DFT results

[PET-OMat-S (machine-learned potential)] Ta2CrCN2 (P-6m2): elastic constant C44 = 140.1 GPa, Hill-averaged Poisson ratio = 0.247, isotropic aggregate V_P = 6.410 km s⁻¹, transverse wave speed c_T in a polycrystalline solid = 3.714 km s⁻¹, Debye temperature from elastic wave velocities = 564.2 K
[MACE-MPA-0 (machine-learned potential)] GaSc₂N₃ (P3̄m1): elastic constant C44 = 99.36 GPa, Hill-averaged Poisson ratio = 0.263, isotropic aggregate V_P = 8.325 km s⁻¹, transverse wave speed c_T in a polycrystalline solid = 4.724 km s⁻¹, Debye temperature from elastic wave velocities = 706.1 K
[PBE] L12 Ir₃Ta: elastic constant C44 = 256.6 GPa, Hill-averaged Poisson ratio = 0.244, isotropic aggregate V_P = 5.373 km s⁻¹, transverse wave speed c_T in a polycrystalline solid = 3.125 km s⁻¹, Debye temperature from elastic wave velocities = 417.7 K
[PBEsol] AlIn₂Sb₃ (P3m1): elastic constant C44 = 20.41 GPa, Hill-averaged Poisson ratio = 0.284, Vickers hardness H_V from an empirical formula = 3.485 GPa, isotropic aggregate V_P = 3.818 km s⁻¹, transverse wave speed c_T in a polycrystalline solid = 2.097 km s⁻¹, Debye temperature from elastic wave velocities = 217.4 K
[PET-OMat-S (machine-learned potential)] AlAgCo (P3m1): elastic constant C44 = 37.19 GPa, Hill-averaged Poisson ratio = 0.337, isotropic aggregate V_P = 4.707 km s⁻¹, transverse wave speed c_T in a polycrystalline solid = 2.333 km s⁻¹, Debye temperature from elastic wave velocities = 319.9 K
[PET-OMat-S (machine-learned potential)] hexagonal Li₂Ca, in the unit cell of CaMg₂: elastic constant C44 = 2.00 GPa, Hill-averaged Poisson ratio = 0.414, isotropic aggregate V_P = 4.290 km s⁻¹, transverse wave speed c_T in a polycrystalline solid = 1.645 km s⁻¹, Debye temperature from elastic wave velocities = 182.4 K
[MACE-MPA-0 (machine-learned potential)] AlGa₅As₃Sb₃ (P3m1): elastic constant C44 = 23.84 GPa, Hill-averaged Poisson ratio = 0.283, Vickers hardness H_V from an empirical formula = 4.166 GPa, isotropic aggregate V_P = 4.260 km s⁻¹, transverse wave speed c_T in a polycrystalline solid = 2.345 km s⁻¹, Debye temperature from elastic wave velocities = 260.6 K
[MACE-MPA-0 (machine-learned potential)] alpha-GeTe: elastic constant C44 = 13.78 GPa, Hill-averaged Poisson ratio = 0.292, isotropic aggregate V_P = 2.957 km s⁻¹, transverse wave speed c_T in a polycrystalline solid = 1.602 km s⁻¹, Debye temperature from elastic wave velocities = 174.1 K [expt.: Poisson's ratio = 0.25 (rhombohedral, ceramic, 300 K, derived from ultrasonic sound velocities), longitudinal speed of sound = 3.3 km/s (polycrystal, resonant ultrasound spectroscopy), transverse speed of sound = 1.74 km/s (polycrystal, 300 K, resonant ultrasound), Debye temperature = 205 K (trigonal, distorted NaCl, calorimetric, three-dimensional Debye fit, 50 K to room temperature)]
[PET-OMat-S (machine-learned potential)] C₂Ge₅Si₅ (P3m1): elastic constant C44 = 47.12 GPa, Hill-averaged Poisson ratio = 0.242, isotropic aggregate V_P = 6.012 km s⁻¹, transverse wave speed c_T in a polycrystalline solid = 3.505 km s⁻¹, Debye temperature from elastic wave velocities = 438.8 K
[PET-OMat-S (machine-learned potential)] Fe2Co3Ni3 (P-4m2): elastic constant C44 = 137.9 GPa
[PET-OMAD-S (machine-learned potential)] Ba₃GeSe₄ (P4/mmm): elastic constant C44 = 12.69 GPa, Hill-averaged Poisson ratio = 0.282, isotropic aggregate V_P = 3.693 km s⁻¹, transverse wave speed c_T in a polycrystalline solid = 2.035 km s⁻¹, Debye temperature from elastic wave velocities = 211.7 K
[PET-OMAD-S (machine-learned potential)] Y₃Si₂Cl (P3̄m1): elastic constant C44 = 44.74 GPa
[PBE] Hg3ZnSSe3 (R3m), on the lattice of Cd3ZnSSe3 (remark: doubtful): elastic constant C44 = 12.25 GPa, Hill-averaged Poisson ratio = 0.370, isotropic aggregate V_P = 3.192 km s⁻¹, transverse wave speed c_T in a polycrystalline solid = 1.451 km s⁻¹, Debye temperature from elastic wave velocities = 162.1 K
[LDA] ZrSi (Fm3̄m): elastic constant C44 = 22.98 GPa
[MACE-MPA-0 (machine-learned potential)] Cu₄PAs (P4mm): elastic constant C44 = 16.00 GPa
[SevenNet-l3i5+D3(BJ) (machine-learned potential)] MgGaScO₄ (R3m): elastic constant C44 = 69.57 GPa, Hill-averaged Poisson ratio = 0.323, isotropic aggregate V_P = 7.529 km s⁻¹, transverse wave speed c_T in a polycrystalline solid = 3.851 km s⁻¹, Debye temperature from elastic wave velocities = 571.3 K